DFT results

Formula  Space group  System  Theory  Remark  Result  lab value
Co$_{6}$TiTa  Pmm2  +1% biaxial strain in the (001) plane  PBEsol+DMFT  -  theoretical VBM–CBM gap 0.0 eV  -
Ni$_{4}$PdCo  C2/m  +1.5% uniaxial strain along [100]  DFT-PBEsol  -  atomic volume 11 Å^3/atom  -
rutile VO$_{2}$  -  -2.25% uniaxial strain along [110], other dimensions held  revTPSS  -  density of states within about 0.2 eV of the Fermi energy 0.460 states/eV per atom; DOS spin polarization near E$_{F}$ 99.68 %; maximum site-projected spin moment 1.058 μB  -
Ga$_{2}$Ni$_{4}$FeMn  P4/mmm  -  DFT-r2SCAN  -  length of lattice vector a 3.808 Å; lattice parameter c 6.519 Å; density 8.520 g/cc; avg. NN distance r$_{NN}$ 2.493 Å; d$_{min}$(Mn–first shell) 2.533 Å; maximum first-shell Mn–neighbour separation r$_{max}$ 2.693 Å  -
SbSe$_{2}$  R$\bar{3}$m  -  OFR2  -  theoretical VBM–CBM gap 0.0 eV  -
MgCl$_{2}$  -  sheet, +0.5% biaxial strain in its plane  DFT-PBEsol  -  ionization energy 8.2 eV  -
Al$_{4}$CO$_{4}$  Cmc2$_{1}$  +2% biaxial strain in the (001) plane  DFT-HSE06  -  atomic volume 13 Å^3/atom  unstrained Al4CO4 (Cmc21): volume 12.46 Å³/atom (diffraction)
CdAg$_{2}$SiTe$_{4}$  C2  -  DFT (LDA)  doubtful: it includes the strain energy of another functional's geometry  relative energy vs. I$\bar{4}$2m ordering -5.265 meV atom⁻¹  -